At the r²SCAN level, Mn2MoO4 (space group Fd-3m) shows a volume of 12 Å³ per atom.
At the HSEsol level, CsHgScTe3 (space group Cmcm, No. 63) shows an energy of formation of -1.1 eV per atom.
At the rev-vdW-DF2 level, Tl2HgO2 (space group C2/m) shows an energy of formation of -0.6 eV per atom.
At the HSE level, FeSi2 (space group Cmce, No. 64) shows a calculated band gap of 1.6 eV. As measured, it has a band gap of 0.87 eV (β, orthorhombic, 298 K, direct).
At the r²SCAN level, Rb2KScF6 (space group R3, No. 146) shows a volume of 19 Å³ per atom. In experiments on Rb2KScF6 (P21/c), the volume is 18.16 Å³/atom (150 K, diffraction).
According to GGA-PBE, MgAg2In (space group Fm-3m, No. 225) has a density of 7.60 g/cm³, a cohesive energy of 2.38 eV/atom and a states at Fermi level of 0.21 per eV per atom.
According to GGA-PBE, KTlO (space group C2/m, No. 12) has a density of 5.79 g/cm³, an energy above competing phases of -86 meV/atom and a cohesive energy of 2.96 eV/atom.
According to GGA-PBE, beta-BaZn2As2 has an energy of formation of -0.7 eV per atom.
According to GGA-PBEsol, NaOs2P2 (space group I4/mmm) (compare: mixture) has a volume in PBEsol of 15.44 Å³ per atom and a formation energy in PBEsol of -0.344 eV per atom.
According to HSE, ThNF (space group Pnma, No. 62) has a calculated band gap of 4.5 eV. Experiment gives ThNF (R-3m) a band gap of 3.0 eV (approximate experimental value).
At the r²SCAN level, RbNaMg3O4 (space group Cm) shows a volume of 14 Å³ per atom.
At the r²SCAN level, BiAlO4 (space group I4_1md, No. 109) shows a calculated band gap of 0.3 eV.
At the r²SCAN level, NaLaTi2O6 (space group R32, No. 155) shows an energy of formation of -3.3 eV per atom.
According to r²SCAN, YZrTaO6 (space group C2/c, No. 15) has an energy of formation of -3.5 eV per atom.
At the r²SCAN level, BiCuW2O8 (space group P-1) shows a density of 7.98 g/cm³, an energy above competing phases of 27 meV/atom and a cohesive energy of 5.62 eV/atom.
According to r²SCAN, Rh6Pt3B (space group P-31m) has an energy of formation of -0.1 eV per atom.
According to LAK, LiCaP (space group P4/nmm, No. 129) has a density of 2.25 g/cm³ and an energy above competing phases of 15 meV/atom.
At the r²SCAN level, Y2Th4O11 (space group Cm, No. 8) shows a net moment of 0.0 μB per atom.
According to r2SCAN+rVV10, AcF3 (space group P6_3/mmc, No. 194) has an energy of formation of -4.6 eV per atom.
At the r²SCAN level, Fe5CoGe6 (space group P2/m) shows a largest atomic moment of 2.39 μB, a magnetisation of 0.00 T, a size of the spin polarisation at Fermi level of 0.0 % and a lead of parallel spins over the best other order of -29 meV per magnetic atom.
According to r²SCAN, double perovskite Ca2LuTaO6 has a volume of 13 Å³ per atom.
At the r2SCAN+U level, KCrI2F2 (space group P-62m, No. 189) shows an energy of formation of -2.0 eV per atom.
According to r2SCAN+rVV10, CdAl4Sb4S (space group R3m, No. 160) has a density of 4.33 g/cm³, an energy above competing phases of 17 meV/atom and a cohesive energy of 3.42 eV/atom.
According to r²SCAN, CuTaO3 (space group R-3c, No. 167) has a net moment of 0.0 μB per atom.
At the r²SCAN level, K4Na5Rh2O9 (space group P-1, No. 2) shows an energy of formation of -1.2 eV per atom.
According to r2SCAN+D4, (As4S4)(NH3)2 (space group C2, No. 5) has a volume of 19 Å³ per atom.
According to r²SCAN, Ti8Ni8In3 (space group P4/m, No. 83) has a volume of 15 Å³ per atom.
According to r²SCAN, MgNi3O4 (space group Pm-3m, No. 221) has a density of 6.06 g/cm³, an energy above competing phases of -16 meV/atom and a cohesive energy of 5.01 eV/atom.
At the r²SCAN level, TcAl4 (space group Cm, No. 8) shows a density of 4.52 g/cm³, an energy above competing phases of -10 meV/atom, a cohesive energy of 4.53 eV/atom and a states at Fermi level of 0.36 per eV per atom. Experiment gives TcAl4 (phase not stated) a density of 4.723 g/cm³ (X-ray).
According to r²SCAN, La2MgBi2 (space group P4/mbm, No. 127) has a net moment of 0.0 μB per atom.
According to r²SCAN, Sc2ZrAs2 (space group P4/mbm, No. 127) has a density of 5.59 g/cm³, an energy above competing phases of 83 meV/atom, a cohesive energy of 5.12 eV/atom and a states at Fermi level of 0.50 per eV per atom.
According to r2SCAN+U, CrAsO4 (space group Pnma, No. 62) (remark: the magnetic order is undecided) has a largest atomic moment of 2.41 μB and a magnetisation of 0.52 T.